Task: estimate the PET-OMat-S (machine-learned potential) result for CdO (space group #216) ((001) biaxial strain, ε = -1.5%).
Answer: V/N 17.0 Å³/atom
Experiment gives unstrained CdO (Fm-3m) a volume of 12.94 Å³/atom (diffraction).

Task: estimate the PET-MAD-S 1.6 (machine-learned potential) result for Li2TaNbO6 (space group R3) (+3% biaxial strain in the (0001) plane).
Answer: V/N 11.7 Å³/atom

Task: estimate the PET-OMat-S (machine-learned potential) result for FeB-type TiB ((001) biaxial strain, ε = +0.5%).
Answer: V/N 10.8 Å³/atom
In experiments on unstrained TiB (Pnma), the volume is 10.67 Å³/atom (diffraction).

Q: What does GGA-PBEsol give for Ba₂LaTaS₆ (space group #225) (P = 4 GPa)?
A: The V/N is 25.5 Å³/atom.

Q: What does GFN1-xTB (tight binding) give for Ge4Si3C (space group Cm) (-2.4% biaxial strain in the (001) plane)?
A: The V/N is 19.9 Å³/atom.

Q: What does GGA-PBE give for Fe₂RuPd₂Ni₃ (space group #25)?
A: The V/N is 12.8 Å³/atom.

Q: What does GGA-PBE give for Cd₃Pr (space group #166) ((0001) biaxial strain, ε = -1%)?
A: The V/N is 24.7 Å³/atom.

Task: estimate the MACE-MPA-0 (machine-learned potential) result for SiO₂ (space group #15).
Answer: V/N 15.8 Å³/atom
Experiment gives it a volume of 17.22 Å³/atom (diffraction).